Simulation summary

Formula  Symmetry  System  Functional  Remark  Result  experiment
ReTeMoO9  Amm2  -  PBE  doubtful  density of states within about 0.4 eV of the Fermi level 0.064 states/eV per atom  -
Ge2SbAsTe5  P3m1  -  rev-vdW-DF2  -  volume 29 Å³/atom  -
Hf2Ta3C5  C2/m  -3% uniaxial strain along [010]  LDA  -  density of states within about 0.2 eV of the Fermi level 0.277 states/eV per atom  -
Be4TiV  F-43m, cubic  +2.4% biaxial strain in the (110) plane  PBEsol  doubtful  energy relative to the unstrained cell 10.38 meV/atom  -
MgPbO2  P4mm, tetragonal  -  rev-vdW-DF2  -  volume 18 Å³/atom  -
LaY5Al2O12  Cm, monoclinic  +1.12% shear strain between [001] and [010]  PBEsol  -  mean electron mass 0.50 m_e  -
gallium nitride (GaN)  P63/mmc, hexagonal  -  LDA  -  theoretical band gap 1.0 eV  GaN (phase not stated): band gap 3.27 eV (direct, Γ point, cubic form implied by X and L points)
ScNbO4  P-4m2  -  PBEsol  -  theoretical smallest direct gap 2.106 eV  ScNbO4 (monoclinic wolframite-type, P2/c): band gap 4.8 eV (powder, UV-vis diffuse reflectance)
CsCl-type AlPd  -  +1.6% uniaxial strain along [110]  PBE  -  volume 15 Å³/atom  -
Co3Ni2  C2/m  -  PBEsol  -  energy of formation 0.0 eV/atom  -
Ni2AgCu3  Pm, monoclinic  +2.4% biaxial strain in the (001) plane  PBEsol  -  longest distance from Cu to its first shell of neighbours 2.678 Å; strain normal to the (001) plane -1.832 %  -
Co3NiGeSi3  Pm, monoclinic  -  SevenNet-l3i5 (machine-learned potential)  doubtful: it relaxed to a cell whose proportions differ from the given one's by over 8%  bulk modulus 168 GPa  -
CdZnS2  P3m1, trigonal  -  PBEsol  -  hole mass (harmonic mean over directions) 0.383 m_e; shear modulus (Hill average) 23.18 GPa; Young's modulus (Hill average) 62.38 GPa; elastic constant C11 95.45 GPa; elastic constant C12 52.04 GPa  -
VGa3  Pm-3n, cubic  -  rSCAN  not the ground state  net moment 0.7 μB/atom  -
Ti3VWC5  R3m, rhombohedral  +3% shear strain between [0001] and [1-100]  PBE  -  mean distance to the nearest neighbour 2.112 Å; shortest distance from C to its first shell of neighbours 2.074 Å; longest distance from C to its first shell of neighbours 2.191 Å  -
VZn2Al  P4/mmm, tetragonal  -2% biaxial strain in the (100) plane  PBE  -  lattice constant c 3.817 Å; density 6.300 g/cm³; mean distance to the nearest neighbour 2.669 Å; shortest distance from V to its first shell of neighbours 2.669 Å; longest distance from V to its first shell of neighbours 2.714 Å; strain normal to the (100) plane 1.346 %  -
Cd2Ta2O7  Fd-3m  -  SevenNet-l3i5 (machine-learned potential)  -  volume 13 Å³/atom  volume 12.71 Å³/atom (diffraction)
cubic cadmium sulfide  F-43m, cubic  -1.5% biaxial strain in the (111) plane  PBE  -  volume 26 Å³/atom  unstrained CdS (F-43m): volume 24.81 Å³/atom (diffraction)
Pb2SeTe  P3m1, trigonal  -  PET-OMat-S (machine-learned potential)  without LO-TO splitting  top optical phonon 113 cm-1  -
MnFe2Pt3Ni6  Pmm2  -  PBE  -  net moment 1.2 μB/atom  -
GeSiC2  P-6m2, hexagonal  at 8 GPa  PBE+D3(BJ)  doubtful  lattice constant c 6.022 Å  -
InGa2AlO6  R3, rhombohedral  -  PBEsol  without LO-TO splitting  top optical phonon 670 cm-1  -
CaFCl  P4/nmm  +1.5% biaxial strain in the (001) plane  LDA  doubtful  hole mass (harmonic mean over directions) 1.359 m_e  -
AlGa  P4/mmm, tetragonal  at 8 GPa  LDA  doubtful  density of states within about 0.2 eV of the Fermi level 0.337 states/eV per atom  -
AgGa2  P4/mmm, tetragonal  -  PET-OMat-S (machine-learned potential)  -  energy of formation 0.0 eV/atom  -
HfZrGe2Se8  C222  at 4 GPa  PBEsol  -  density 6.689 g/cm³; mean distance to the nearest neighbour 2.591 Å; shortest distance from Zr to its first shell of neighbours 2.608 Å; longest distance from Zr to its first shell of neighbours 2.631 Å; change in volume -20.25 %  -
MgCdZnO3  P3m1  +0.5% biaxial strain in the (0001) plane  HSE06  -  theoretical smallest direct gap 1.312 eV  -
Ge2Sb2S5  Cm, monoclinic  -  PBE  -  volume 26 Å³/atom  -
La2FeScO6  R-3  +3% uniaxial strain along [0001]  PBE  doubtful: the run may have ended in a false, metastable or unconverged electronic or spin state  lattice constant c 13.81 Å  -
AgNiAsCl  R3m, rhombohedral  +1.5% biaxial strain in the (0001) plane, other dimensions held  vdW-DF-cx  -  density of states within about 0.2 eV of the Fermi level 0.715 states/eV per atom; mean Fermi velocity 2.653 10⁵ m/s; energy relative to the unstrained cell 3.713 meV/atom; mean in-plane stress, positive in tension 1.889 GPa  -
Ca4Fe6MoO16  Fmm2, orthorhombic  -  PBE+U  -  largest spin moment on one atom 4.210 μB  -
wurtzite InAs  P63mc  -1.5% biaxial strain in the (0001) plane  B3PW91  -  theoretical band gap 0.5 eV  InAs (wurtzite, P63mc): band gap 0.44 eV (nanostructure, 300 K, polarized photocurrent spectroscopy)